Pt2GeSi (P21/c), at the lattice parameters of Ni2GeSi by DFT (PBE) => D(E) averaged from about 0.4 eV below to about 0.4 eV above E_F 0.235 states/eV per atom
Au8SbAs3 (Amm2) by PBE+D3(BJ)+SOC => D(E) averaged from about 0.4 eV below to about 0.4 eV above E_F 0.431 states/eV per atom
Y3Ni6Si2 (Im-3m), +2.4% [111] uniaxial strain by DFT (PBEsol) (remark: doubtful: the average over energy may be far from the value at the Fermi level itself, and can even change the other way) => D(E) averaged from about 0.4 eV below to about 0.4 eV above E_F 0.785 states/eV per atom
CrTiCN (Pm) by optB86b-vdW => D(E) averaged from about 0.4 eV below to about 0.4 eV above E_F 0.379 states/eV per atom, largest atomic spin magnetic moment 1.949 μ_B
Cs2Rb2NCl (Pm) by r2SCAN+rVV10 (remark: doubtful) => D(E) averaged from about 0.4 eV below to about 0.4 eV above E_F 0.226 states/eV per atom
NbMoReWS8 (Pmm2), (010) in-plane biaxial strain of -2% by DFT-LDA => D(E) averaged from about 0.4 eV below to about 0.4 eV above E_F 0.378 states/eV per atom, energy difference ΔE with respect to the unstrained lattice 10.50 meV per atom, average in-plane stress (tensile positive) -5.220 GPa
GeFe2O4 (Fd-3m), moments aligned ferromagnetically by r2SCAN meta-GGA => D(E) averaged from about 0.4 eV below to about 0.4 eV above E_F 0.381 states/eV per atom, spin polarisation of the electronic states near the Fermi level -98.50 %, largest atomic spin magnetic moment 3.632 μ_B; vs experiment: GeFe2O4 (Fd-3m): ordered moment = 3 μB (for Fe, give or take 0.1, in a non-coplanar order with six propagation vectors, by neutron diffraction, on a single crystal)
PbPt2S2Te (P-4m2), (100) biaxial strain, ε_∥ = +1.6%, ε_⊥ = 0 by DFT (PBE) (remark: doubtful) => D(E) averaged from about 0.4 eV below to about 0.4 eV above E_F 0.298 states/eV per atom
ZrTiSn2Te8 (P2/m), (100) in-plane biaxial strain of +0.8% by PBE+D3(BJ) => D(E) averaged from about 0.4 eV below to about 0.4 eV above E_F 0.555 states/eV per atom, energy difference ΔE with respect to the unstrained lattice 0.521 meV per atom, average in-plane stress (tensile positive) 0.461 GPa
V3ReS4Se4 (P3m1), under 4 GPa pressure by PBE+D3(BJ) => D(E) averaged from about 0.4 eV below to about 0.4 eV above E_F 0.629 states/eV per atom, spin polarisation of the electronic states near the Fermi level -10.94 %, largest atomic spin magnetic moment 0.693 μ_B
Zr3NbMo2N6 (Cm) by DFT (PBEsol) => D(E) averaged from about 0.4 eV below to about 0.4 eV above E_F 0.319 states/eV per atom
HfNbTi2O8 (Pmmm), (100) in-plane biaxial strain of -2% by DFT (PBE) (remark: doubtful) => D(E) averaged from about 0.4 eV below to about 0.4 eV above E_F 0.351 states/eV per atom, spin polarisation of the electronic states near the Fermi level 22.04 %
SrVP2 (Cmce) by vdW-DF-cx => D(E) averaged from about 0.4 eV below to about 0.4 eV above E_F 0.599 states/eV per atom
FeNi2O4 (Fd-3m), (001) in-plane biaxial strain of -1.5% by DFT (PBE) (remark: doubtful) => D(E) averaged from about 0.4 eV below to about 0.4 eV above E_F 0.748 states/eV per atom
elemental iron (Fe) (I4/mmm) by r2SCAN meta-GGA => D(E) averaged from about 0.4 eV below to about 0.4 eV above E_F 1.160 states/eV per atom, largest atomic spin magnetic moment 2.357 μ_B; vs experiment: Fe (γ (fcc), Fm-3m): ordered moment = 0.7 μB (for Fe, approximate, metastable γ-Fe at low temperature)
Re4As6S3 (R3m), -1% [11-20] uniaxial strain by DFT (PBEsol) (remark: doubtful) => D(E) averaged from about 0.4 eV below to about 0.4 eV above E_F 0.094 states/eV per atom
Ti3O (P312) by DFT (PBEsol) => D(E) averaged from about 0.4 eV below to about 0.4 eV above E_F 0.632 states/eV per atom
FeTaS4 (Cmmm), (001) biaxial strain, ε_∥ = +1%, ε_⊥ = 0 by DFT (PBE) => D(E) averaged from about 0.4 eV below to about 0.4 eV above E_F 0.639 states/eV per atom, largest atomic spin magnetic moment 1.481 μ_B, energy difference ΔE with respect to the unstrained lattice 1.868 meV per atom, average in-plane stress (tensile positive) 1.638 GPa
W2V2S5Te3 (Cm), +1.2% biaxial strain in the (100) plane by PBE+D3(BJ) => D(E) averaged from about 0.4 eV below to about 0.4 eV above E_F 0.454 states/eV per atom, energy difference ΔE with respect to the unstrained lattice 2.750 meV per atom, average in-plane stress (tensile positive) 2.131 GPa
Sr5Re5Si6 (Cm) by DFT (PBEsol) => D(E) averaged from about 0.4 eV below to about 0.4 eV above E_F 0.623 states/eV per atom
Cd3MnAs2I2 (P3m1), spin polarisation off by DFT-LDA => D(E) averaged from about 0.4 eV below to about 0.4 eV above E_F 0.777 states/eV per atom, energy referenced to the solution from a ferromagnetic initial guess 1317 meV per Mn atom
TaSi2C3 (P3m1), (0001) in-plane biaxial strain of -2.4% by optB88-vdW => D(E) averaged from about 0.4 eV below to about 0.4 eV above E_F 0.224 states/eV per atom
VSn2 (Fddd), +1.6% [010] uniaxial strain, lateral dimensions fixed by DFT-LDA => D(E) averaged from about 0.4 eV below to about 0.4 eV above E_F 0.705 states/eV per atom
Mn3ZnC (Pm-3m), collinear AFM, moments changing sign from one (111) plane to the next by RPBE => D(E) averaged from about 0.4 eV below to about 0.4 eV above E_F 0.870 states/eV per atom, largest atomic spin magnetic moment 1.874 μ_B; vs experiment: Mn3ZnC (Pm-3m): ordered moment = 1.3 μB (powder, for Mn, 295 K, neutron diffraction)